Task: estimate the r²SCAN+rVV10, harmonic result for AgTe2 (Pa-3).
Answer: lowest Γ-point optical phonon frequency (r2SCAN, negative if imaginary) 42 1/cm, ω_max(Γ) (r2SCAN, no LO-TO splitting) 183 1/cm, r2SCAN frequency of the softest cell-doubling mode (imaginary shown as negative) 30 1/cm, largest imaginary phonon frequency (r2SCAN, given as negative, 0 if none) 0 1/cm, highest phonon frequency calculated with r2SCAN 183 1/cm and average phonon frequency (r2SCAN) 88 1/cm

Task: estimate the r2SCAN result for Li4O5Sc2 (Cmmm).
Answer: bulk modulus B_0 133 GPa

Task: estimate the r2SCAN result for AsOsSe (P2_1/c).
Answer: net magnetic moment μ 0.0 μB per atom

Q: What does r2SCAN give for MnFe4Ga (P-1)?
A: The net magnetic moment μ is 2.3 μB per atom.

Task: estimate the r2SCAN result for interstitial Cl (Cl_i) in C4Sc3 (P4/mnc).
Answer: net spin moment change of the simulation cell after inserting one chlorine atom 0.00 μ_B

Task: estimate the r2SCAN result for MnCo5Ga2 (R-3m).
Answer: net magnetic moment μ 1.3 μB per atom

Task: estimate the HSE06+D3 result for Bi2Ge2Te5 (P-3m1).
Answer: ΔE_f -0.2 eV per atom
Measurements on it find a formation enthalpy of -210 kJ/mol (powder, 298 K, EMF of concentration cells).

Task: estimate the r2SCAN result for the (10-14) surface of HgSn(BO3)2 (R-3).
Answer: r2SCAN molecular adsorption energy of H2 -0.15 eV

Q: What does r²SCAN+rVV10, with faces that a learned potential relaxed and DFT didn't give for Nb3W(PO4)6 (R3) (face: (1 0 4))?
A: The formation energy of a 5 nm nanoparticle from MLIP-relaxed slabs (no DFT relaxation) is -2.415 eV per atom.

Q: What does r²SCAN+rVV10 give for the (100) surface of Sr3Nb4O12 (Im-3)?
A: The surface energy is 1.3 J m-2.

Task: estimate the r2SCAN result for the (01-18) surface of Ra4SrHf5O15 (R-3m).
Answer: surface energy 1.3 J m-2

Task: estimate the r2SCAN result for the (221) surface of Ni5Zn2Si (Cmmm) (no spin).
Answer: electron work function 5.0 eV

Q: What does r²SCAN+rVV10 give for Cd5Al2Te8 (I-4m2)?
A: The bulk modulus B_0 is 36 GPa.

Q: What does r²SCANh give for Hg8O16PbZn7 (C2/m)?
A: The net magnetic moment μ is 0.0 μB per atom.

Q: What does r²SCAN+U give for Ca2Ni3O8 (C2/m)?
A: The density is 4.44 g/cm³ and the energy relative to competing phases is 29 meV/atom.

Task: estimate the r2SCAN result for BaCuInS3 (Cmcm) (elements: metals).
Answer: formation energy E_f of the most favorable swap defect between two different elements 1.00 eV

Q: What does r2SCAN give for the (0 1 1) surface of Al15O48SiY16 (P-1)?
A: The surface energy is 1.5 J m-2.

Task: estimate the r²SCAN+rVV10 result for AsSb2Se (R-3m).
Answer: V/N 25 Å³ per atom

Q: What does r²SCAN+rVV10 give for CaGa2P2 (P6_3/mmc)?
A: The V/N is 21 Å³ per atom.

Task: estimate the r²SCAN+rVV10 result for the (120) surface of Mg2GaSbN4 (Pmn21).
Answer: surface energy 1.6 J m-2

Task: estimate the r2SCAN result for the (0 0 1) surface of BN2Zr4 (C2/m).
Answer: surface energy 1.9 J m-2

Q: What does r2SCAN give for BeMgSe2 (I-42d)?
A: The net magnetic moment μ is 0.0 μB per atom.

Task: estimate the r2SCAN result for B2CoTa (Pnma).
Answer: ΔE_f -0.6 eV per atom

Task: estimate the r²SCANh result for Au8CrS16Sc7 (R-3m).
Answer: density 5.72 g/cm³ and energy relative to competing phases 28 meV/atom